Computed values

DFT-r2SCAN gives Rb₂HgF₆ (Fm3̄m, cubic) (-0.8% uniaxial strain along [001]) a mean atomic volume of 17.8 Å³/atom. DFT (LDA) predicts that cubic perovskite CsMnCl₃ has a mean atomic volume of 23.6 Å³/atom. Experimentally, CsMnCl3 (R3m) has a volume of 28.11 Å³/atom (diffraction). PET-OMat-S (machine-learned potential) predicts that MnFe₂Al₄ (R3̄m, rhombohedral) (at 20 GPa) has a mean atomic volume of 12.0 Å³/atom. DFT-r2SCAN predicts that AlB2-type HfB2 (P6/mmm) (+1% uniaxial strain along [1-100]) has a mean atomic volume of 9.9 Å³/atom. In experiments on unstrained HfB2 (P6/mmm), the volume is 9.90 Å³/atom (diffraction).